Calculated properties

* In4As3Sb [Cm]: DFT-r2SCAN lattice constant a 14.45 angstrom, b-axis length 8.778 angstrom, lattice parameter c 10.48 angstrom
* Sb2Se2Te [R-3m], P substituting for Te, 1 in 7: PBE+D3(BJ) lattice constant a 4.070 angstrom, lattice parameter c 28.50 angstrom, ⟨d⟩ from the doped site to its 6 NNs 2.877 angstrom, relative variation of the volume per atom -2.219 %
* GaAlSb2 [P3m1]: DFT-PBEsol lattice constant a 4.328 angstrom, lattice parameter c 7.135 angstrom, mass per unit volume 4.880 g/cm³, mean nearest-neighbour distance 2.655 angstrom, average distance from Sb to its 4 nearest neighbors 2.659 angstrom
* MoN [P31c, trigonal]: DFT (LDA) lattice constant a 5.652 angstrom, lattice parameter c 5.589 angstrom
* KBiS$_2$ [R-3m, rhombohedral]: DFT-r2SCAN lattice constant a 4.127 angstrom, lattice parameter c 22.19 angstrom [experimental value: a = 4.12, c = 22.09 Å (single crystal, single-crystal X-ray diffraction)]
* Ba3P [P-31m], La substituting for Ba, 1 in 18: DFT-r2SCAN lattice constant a 8.125 angstrom, lattice parameter c 8.041 angstrom, ⟨d⟩ from the doped site to its 2 NNs 2.786 angstrom, relative variation of the volume per atom -2.346 %
* NaBiH$_6$ [R-3, rhombohedral]: DFT-PBE lattice constant a 5.061 angstrom, lattice parameter c 14.90 angstrom
* ordered In$_{0.25}$Ga$_{0.75}$Te$_{0.25}$Se$_{0.75}$ [P3m1, trigonal]: PBE+D3(BJ) lattice constant a 3.904 angstrom, lattice parameter c 16.38 angstrom
* Na$_3$BiSe$_4$ [I-43m, cubic]: DFT-r2SCAN lattice constant a 7.522 angstrom
* SnGe$_2$N$_4$ [R3m, rhombohedral]: DFT-PBEsol lattice constant a 6.006 angstrom, lattice parameter c 14.88 angstrom
* Mg$_2$TiGeO$_6$ [R3, rhombohedral], Hf at the Ti position, site fraction 1/4: DFT-PBEsol lattice constant a 5.047 angstrom, lattice parameter c 13.79 angstrom, ⟨d⟩ from the doped site to its 6 NNs 2.068 angstrom, relative variation of the volume per atom 1.397 %
* SiC [Imm2], under +2.25% of biaxial strain in the (110) plane: DFT-PBE lattice constant a 3.079 angstrom, b-axis length 3.166 angstrom, lattice parameter c 4.478 angstrom
* face-centered cubic In: DFT (LDA) lattice constant a 4.616 angstrom
* ordered LuGa$_{0.5}$Al$_{0.5}$O$_3$ [R3, rhombohedral]: DFT-PBEsol lattice constant a 5.281 angstrom, lattice parameter c 13.97 angstrom, mass per unit volume 8.010 g/cm³, mean nearest-neighbour distance 1.993 angstrom, average distance from Ga to its 6 nearest neighbors 2.056 angstrom
* marcasite-type RuAs$_2$ [Pnnm, orthorhombic], Ir at the Ru position, site fraction 1/8: DFT-PBEsol lattice constant a 5.436 angstrom, b-axis length 6.166 angstrom, lattice parameter c 2.980 angstrom, ⟨d⟩ from the doped site to its 6 NNs 2.484 angstrom, relative variation of the volume per atom 0.421 %
* Cr3Ir [Pm-3n]: DFT-r2SCAN lattice constant a 4.605 angstrom [experimental value: a = 4.685 Å (experimental value quoted from ICSD 102780)]